| Compound | Symmetry | Case | Method | Computed smallest valence-to-conduction band gap at the same k-point [eV] | measured |
|---|---|---|---|---|---|
| Zn8S5Se3 | P3m1 | - | PBE+D3(BJ) | 1.448 | - |
| w-BN | P63mc | - | PBE0@PBE | 10.71 | BN (hexagonal (layered), P63/mmc): smallest direct gap = 6.42 eV (film, 300 K, photocurrent excitation spectroscopy) |
| MgZnSSe | P3m1 | +2% biaxial strain in the (0001) plane | GGA-PBE | 1.611 | - |
| wurtzite BP | - | [11-20] axis strained uniaxially by -1.5% | GW (G₀W₀@PBE) | 3.419 | BP (F-43m): smallest direct gap = 4.25 eV (film, photo- and electroreflectance) |